When CaMg4Y [P-6m2] (+1.6% biaxial strain in the (0001) plane, other dimensions held) is calculated with WC, the DOS near E_F (about ±0.4 eV) is 0.840 states/eV per atom, the strain energy is 3.833 meV atom⁻¹ and the average in-plane stress (tensile positive) is 1.421 GPa.
When HfCrO2 [P321] is calculated with LAK, the DOS near E_F (about ±0.4 eV) is 0.399 states/eV per atom, the spin polarisation in the vicinity of the Fermi level is 46.04 % and the maximum atom-resolved spin moment is 3.081 μ_B.
We ran DFT-LDA on CoAg2Al3 [P3m1] (spins ferromagnetic) and found that its DOS near E_F (about ±0.4 eV) is 0.595 states/eV per atom, its spin polarisation in the vicinity of the Fermi level is -24.28 % and its maximum atom-resolved spin moment is 0.844 μ_B.
We ran GGA-PBEsol on ThCr2Si2-type LaCo2P2 [I4/mmm] (spins alternating (100) planes) and found that its DOS near E_F (about ±0.4 eV) is 0.799 states/eV per atom, its maximum atom-resolved spin moment is 0.000 μ_B and its energy relative to the ferromagnetically initialized state is 3.03 meV per Co atom. As measured, LaCo2P2 (I4/mmm) has an ordered moment of 0.46 μB (single crystal, for Co, 2 K, spontaneous magnetisation per Co).
When AlB2N3 [P3m1] (at 2 GPa) is calculated with rev-vdW-DF2 (remark: doubtful), the DOS near E_F (about ±0.4 eV) is 0.287 states/eV per atom.
When HfTi2V3N6 [C2/m] (-2% uniaxial strain along [001]) is calculated with DFT-LDA, the DOS near E_F (about ±0.4 eV) is 0.564 states/eV per atom.
When Ta8Nb2Ge5 [C2/m] is calculated with GGA-PBEsol (remark: doubtful: the cells may differ in a second way, such as a distortion that only some of them made, so their differences needn't come from the stated change), the DOS near E_F (about ±0.4 eV) is 0.502 states/eV per atom.
We ran PBE+D3(BJ) on HfCSi2Te8 [P3m1] and found that its DOS near E_F (about ±0.4 eV) is 0.630 states/eV per atom.